r2SCAN+rVV10 predicts that a neutral copper-on-indium antisite in hexagonal ordered CuIn0.5Ga0.5O2 (P-6m2) (48 atoms per supercell) has a net spin moment of the cell of 2 μB and a largest spin moment on one atom of 0.865 μB.
DFT-r2SCAN gives monoclinic ordered Ge0.75Sn0.25 (Cm) an energy of formation of 0.1 eV/atom.
SevenNet-0 (machine-learned potential) predicts that a neutral oxygen vacancy in tetragonal BaTi2As2O (P4/mmm) (vs. pure elements, 24 atoms/cell) has a defect formation energy of 5.2 eV.
HSE06@PBE gives the (110) surface of fluorite CdF2 (Fm-3m) (5.8 Å film) a calculated band gap of 4.7 eV. As measured, bulk CdF2 (Fm-3m) has a band gap of 7.8 eV (an indirect gap, at an unstated temperature).
DFT-PBE gives TiAl2 (I41/amd) an energy of formation of -0.4 eV/atom.
PBE+D3(BJ) gives a neutral selenium vacancy (site 1 of 4) in trigonal NbMoSe4 (P-3m1) (vs. pure elements, 36 atoms/cell) a defect formation energy of 2.7 eV.
HSE03 predicts that a neutral tin vacancy (6-fold site) in spinel tin nitride (28 atoms per supercell) has a calculated gap between filled and empty levels of 0.000 eV, a net spin moment of the cell of 4 μB and a largest spin moment on one atom of 0.537 μB.
DFT-PBEsol predicts that a scandium dopant on a tantalum site (site 2 of 2) in trigonal TaSi2C3 (P3m1) (on 1 of 8 sublattice sites) has a lattice constant a of 3.170 Å, a lattice constant c of 15.98 Å, a mean distance from the doped site to its 4 nearest neighbours of 2.112 Å and a change in volume per atom of 0.372 %.
vdW-DF-cx predicts that a neutral hafnium vacancy in trigonal HfReSi (P31m) (vs. pure elements, 27 atoms/cell) (remark: doubtful: it includes the strain energy of another functional's geometry) has a defect formation energy of 5.5 eV.
DFT-PBE predicts that orthorhombic Ni3GeSi2 (Pmmn) has a density of states within about 0.4 eV of the Fermi level of 0.308 states/eV per atom, a shear modulus (Hill average) of 56.85 GPa, a Young's modulus (Hill average) of 152.2 GPa, a Poisson's ratio (Hill average) of 0.339, a longitudinal speed of sound in a polycrystal of 5.831 km/s and a transverse speed of sound in a polycrystal of 2.877 km/s.
DFT-r2SCAN gives cubic PaSO (F-43m) a lattice constant a of 6.028 Å, a density of 8.465 g/cm³, a mean distance to the nearest neighbour of 2.610 Å and a shortest distance between two atoms of 2.610 Å. As measured, PaSO (P4/nmm) has a density of 9.44 g/cm³ (X-ray).
DFT-r2SCAN gives a (100)-oriented surface of tetragonal BaMgSi (P4/nmm) (slab thickness = 6.9 Å) an electron affinity of 3.1 eV.